Computed values

| formula | space group | case | functional | remark | heat of formation [eV/atom] | expt. |
|---|---|---|---|---|---|---|
| CaB$_2$S$_4$ | Cccm | - | LAK | - | -1.09 | - |
| CoPt6Fe5 | Cmmm | - | GGA-PBEsol | - | -0.19 | - |
| Lu$_2$SSe$_2$ | C2/m | ordered variant in C2/m | HSE | - | -2.12 | - |
| Pt$_{14}$CrNb | P$\bar{1}$ | - | HSE | - | -0.33 | - |
| BiAu$_2$Se | R$\bar{3}$m | - | RPA@r2SCAN | doubtful: it includes the strain energy of another functional's geometry | 0.06 | - |
| NiCuYBaO$_5$ | P4mm | - | r²SCAN | - | -2.23 | - |
| PtPdFe$_2$Te$_8$ | C2/m | - | GAM | doubtful: it includes the strain energy of another functional's geometry | 0.20 | - |
| Al$_2$Ag$_2$GeO$_6$ | C2/m | - | LDA | doubtful: it includes the strain energy of another functional's geometry | -2.11 | - |
| ordered TiS$_{1.5}$Se$_{0.5}$ | Pm | - | PET-OMAD-S (machine-learned potential) | doubtful: it includes the strain energy of another functional's geometry | -1.31 | - |
| Zn$_6$S$_5$Se | R3m | - | r²SCAN | - | -0.95 | - |
| Co2Ni2GaSb | P-6m2 | - | r²SCAN | doubtful: it includes the strain energy of another functional's geometry | 0.03 | - |
| Bi$_2$MnSr$_3$O$_9$ | P$\bar{3}$m1 | - | HSE | - | -1.84 | - |
| CuNiLa$_2$Ge$_2$ | P$\bar{6}$m2 | - | GGA-PBEsol | - | -0.70 | - |
| VS$_2$H | R3m | - | RPA@r2SCAN | - | -0.70 | - |
| SnAu | P2$_1$/m | - | SevenNet-l3i5 (machine-learned potential) | doubtful: it relaxed to a cell whose proportions differ from the given one's by over 8% | -0.16 | SnAu (P63/mmc): formation enthalpy -30.5 kJ/mol (at 273 K, by metal solution calorimetry) |
| Ru2RhCo4Ni | P4/mmm | - | MACE-MPA-0 (machine-learned potential) | - | 0.15 | - |